Computed values

Compound	Symmetry	System	Theory	Remark	Result	observed
tetragonal Zr3Pd4Bi4	No. 121	-	DFT (r2SCAN)	-	theoretical density 9.54 g/cc; energy above the convex hull of competing phases -30 meV atom⁻¹; cohesive energy (E_coh) 4.47 eV/atom	-
Sc7Mn6Ge8	I4/mmm	-	DFT (r2SCAN)	-	B_0 87 GPa	-
AlGeP	P3m1	(01-14) surface	DFT (r2SCAN)	may be polar	specific surface energy 1.08 J m⁻²	-
rhombohedral Y2TeSe	No. 160	-	DFT (r2SCAN)	-	theoretical density 6.00 g/cc; energy above the convex hull of competing phases 15 meV atom⁻¹; cohesive energy (E_coh) 5.07 eV/atom; density of states at the Fermi level 0.10 per eV per atom	-
cubic ZrZn	No. 221	-	DFT (r2SCAN)	-	average volume per atom 18.4 Å³ per atom	volume = 18.56 Å³/atom (diffraction)
monoclinic CaPrNi2O6	No. 11	(12-1) face	DFT (r2SCAN)	-	work function 6.15 eV	-
rhombohedral V3Co3Ga2	No. 160	double counting: fixed, bands: pbesol, kelvin: 600	PBEsol+DMFT at 600 K with a fixed double counting, paramagnetic	-	band gap of the paramagnetic state from DMFT 0.0 eV; effective mass enhancement from dynamical mean-field theory 1.63; DMFT Sommerfeld coefficient C_el/T per formula unit 29.6 mJ/(mol K²); maximum persistent local magnetic moment along one axis in the paramagnetic state (DMFT) 0.81 Bohr magnetons; largest DMFT instantaneous local moment m_inst along the spin quantisation axis 2.02 Bohr magnetons	-
monoclinic C2H7NS	No. 9	-	r²SCAN+rVV10	-	computed band-gap energy 3.95 eV	-
Th2Cu2Sn	P4/mbm	-	r²SCAN+rVV10	-	E_form -0.38 eV/atom	-
rhombohedral SrBiMnFeO6	No. 146	-	DFT (r2SCAN)	-	theoretical density 7.22 g/cc; energy above the convex hull of competing phases 15 meV atom⁻¹; cohesive energy (E_coh) 4.94 eV/atom	-
monoclinic copper monoxide	-	-	r²SCAN+U	-	theoretical density 6.22 g/cc; energy above the convex hull of competing phases 9 meV atom⁻¹	density = 6.509 g/cm³ (tenorite, X-ray)
CdSiAsP	I212121	-	hybrid DFT (HSE06)	-	computed minimum direct band gap 1.86 eV; computed SOC-corrected band gap 1.84 eV; theoretical density 4.53 g/cc; energy above the convex hull of competing phases 7 meV atom⁻¹	-
monoclinic Fe2O(SO4)2	No. 12	-	r²SCAN+U	-	B_0 45 GPa	-
Sr3P14	P21/c	-	DFT (r2SCAN)	-	elastic shear modulus 15 GPa; Young's modulus E 37 GPa	-
tetragonal NaAg4F5	No. 87	-	DFT (r2SCAN)	-	E_form -1.51 eV/atom	-
tetragonal FeCo5Ga4	No. 123	-	DFT (r2SCAN)	-	E_form -0.20 eV/atom	-
beta-zinc pyrovanadate	-	-	DFT (r2SCAN)	-	theoretical density 4.30 g/cc; energy above the convex hull of competing phases 23 meV atom⁻¹; cohesive energy (E_coh) 5.15 eV/atom	-
pyroxene-type iron metagermanate	-	-	r²SCAN+U	-	maximum local magnetic moment 3.49 Bohr magnetons; saturation magnetisation μ_0M_s 0.00 T; magnetic energy difference ΔE = E_other − E_FM (lowest-energy other order) -3 meV per magnetic atom	-
tetragonal SiS2	I-42d	-	r²SCAN+rVV10	-	total magnetic moment per atom 0.00 Bohr magnetons per atom	-
monoclinic Tb3CoNi	No. 12	(10-1) face	DFT (r2SCAN)	-	specific surface energy 0.90 J m⁻²	-
tetragonal Hf2Ga	No. 140	(112) face	DFT (r2SCAN)	-	specific surface energy 1.98 J m⁻²	-
tetragonal Cr2VO6	No. 136	(110) face	DFT (r2SCAN)	-	specific surface energy 0.86 J m⁻²	-
monoclinic LiLa2MoO6	No. 14	(011) face	DFT (r2SCAN)	-	specific surface energy 0.86 J m⁻²	-
cubic K2SnCl6	Fm-3m	-	AFQMC on cohesion (with the RPA's size correction)	-	AFQMC atomization energy per atom 3.22 eV/atom; fraction of the cohesive energy due to electron correlation 33.2 %	-
rhombohedral BiGeTe3	No. 148	-	optB86b-vdW	-	average volume per atom 33.5 Å³ per atom	-
rhombohedral Al4C2SeS	No. 160	-	DFT (r2SCAN)	-	computed band-gap energy 2.86 eV	-
tetragonal BeAl2SiN4	No. 121	-	diffusion Monte Carlo on cohesion (with LDA's fixed nodes)	-	DMC cohesive energy 5.81 eV/atom	-
SrCaPt8B2	P6/mmm	-	DFT (r2SCAN)	-	E_form -0.73 eV/atom	-
orthorhombic K2SrCdSb2	No. 26	(010) face	DFT (r2SCAN)	-	ionization potential 1.96 eV	-
CaIn3	Pm-3m	-	revTPSS	-	theoretical density 6.44 g/cc; density of states at the Fermi level 0.41 per eV per atom	-
tetragonal TaMn2Al5	No. 139	-	DFT (r2SCAN)	-	elastic shear modulus 96 GPa; Young's modulus E 224 GPa	-
vanadium(IV) oxide(M1)	-	-	r²SCAN+U	-	theoretical density 4.66 g/cc; energy above the convex hull of competing phases -17 meV atom⁻¹	density = 4.65 g/cm³ (monoclinic, X-ray density)